Simulation summary

According to r²SCAN+rVV10, Cd₂Zn₂PSe₂Br (P1) has a net magnetic moment μ of 0.00 μ_B/atom. At the r2SCAN level, HfTi₂N₃ (P3̄m1) shows a mean atomic volume of 10.2 Å3/atom. According to r2SCAN, Fe₂₀Ga₃B₆ (Fm3̄m) has a mean atomic volume of 10.7 Å3/atom. At the r²SCAN, from the Fermi surface level, β-nickel monoaluminide shows a direction-averaged plasma frequency of 7.34 eV. According to r2SCAN, the Ba₉Sn₄O₁₇ (1 1 0) surface (I4̄) (differently terminated) (remark: may be polar) has a surface energy σ of 0.91 J/m^2. At the HSE06 level, Ca2CdO3 (P-3m1) shows a calculated minimum direct energy gap of 4.27 eV and a calculated band gap in the presence of spin-orbit coupling of 3.97 eV. At the an independent-particle absorption spectrum (r²SCAN, shifted to HSE06's gap) level, wurtzite boron phosphide (gap: HSE06, wavelength: 589, thickness: 500) shows a calculated absorption onset relative to the band gap of 2.14 eV, a real part of the complex refractive index at 589 nm of 2.95 and a birefringence (λ = 589 nm) of 0.083. Measurements on BP (F-43m) find a refractive index of 3 (at 632.8 nm, 298 K, Brewster angle). At the r²SCAN+rVV10 level, BaCaTe₂ (P6₃/mmc) shows a ρ of 4.84 g/cm^3, an E_hull (compound itself excluded from the hull) of 52 meV per atom and an E_coh per atom of 4.33 eV atom⁻¹. At the r²SCAN+rVV10, with faces that a learned potential relaxed and DFT didn't level, Ba2SrLa5Ga12 (R-3m) shows a 5 nm particle formation energy from slabs optimized with a machine learning potential rather than DFT of -0.521 eV atom⁻¹. At the r2SCAN level, Ba₅Sc₂Sn₂O₁₁F₂ (I4/mmm) shows a mean atomic volume of 15.1 Å3/atom. At the r²SCAN+rVV10 level, Cu₂ReCl₆ (R3̄) shows a site magnetic moment (max.) of 1.71 Bohr magnetons, a magnetization of 0.00 T and a magnetic energy difference ΔE = E_other − EFM (lowest-energy other order) of -25 meV per magnetic atom. At the r²SCAN+rVV10 level, CaNiAs (I4₁md) shows a mean atomic volume of 18.8 Å3/atom. According to r²SCAN+rVV10, Cu₃Ga (P6₃/mmc) has an enthalpy of formation of -0.11 eV atom⁻¹. At the r2SCAN level, GaTiV₂N₂ (P6₃/mmc) shows a mean atomic volume of 11.0 Å3/atom. At the r²SCAN+rVV10 level, zinc indium selenide (Fd3̄m) shows a calculated minimum direct energy gap of 0.92 eV. When ZnIn2Se4 (alloy, I-42m) is measured, the smallest direct gap is 1.82 eV. At the HSE06 level, CaPdF₆ (R3̄) shows a calculated bandgap of 4.51 eV. According to HSE06, W₂Se₃S (P6₃/mmc) has a calculated minimum direct energy gap of 1.88 eV and a calculated band gap in the presence of spin-orbit coupling of 1.57 eV. According to r²SCAN+rVV10, CaPbMgWO₆ (Pc) has a net magnetic moment μ of 0.00 μ_B/atom. At the r²SCAN+rVV10 level, the TiFeIrGa (1 1 0) surface (F4̄3m) shows a surface energy σ of 2.53 J/m^2. According to RPBE, the platinum monogermanide (101̄0) surface (P6₃/mmc) has a ΔE_H (RPBE) of 0.02 eV, a RPBE-calculated adsorption energy E_ads for CO of -0.18 eV and a difference in adsorption energy (H minus CO) calculated with the RPBE functional of 0.20 eV. At the r2SCAN level, Ba₄Ag₂O (P2₁/m) shows a net magnetic moment μ of 0.00 μ_B/atom. At the r2SCAN level, Ni₃In₂Ge (P6/mmm) (remark: the magnetic order is undecided) shows a net magnetic moment μ of 0.08 μ_B/atom. At the r²SCAN+rVV10 level, the Cs₈(SH)₄(SeH)₃F (0 1 1) surface (Pm) shows a surface energy σ of 0.24 J/m^2. At the an estimate of Ce³⁺'s light (r²SCAN+U ΔSCF and a learned potential's force constants, scaled to measurement) level, NaAcN2H2 (Cm) shows an est. Ce(III) 5d-to-4f transition energy in emission of 2.06 eV.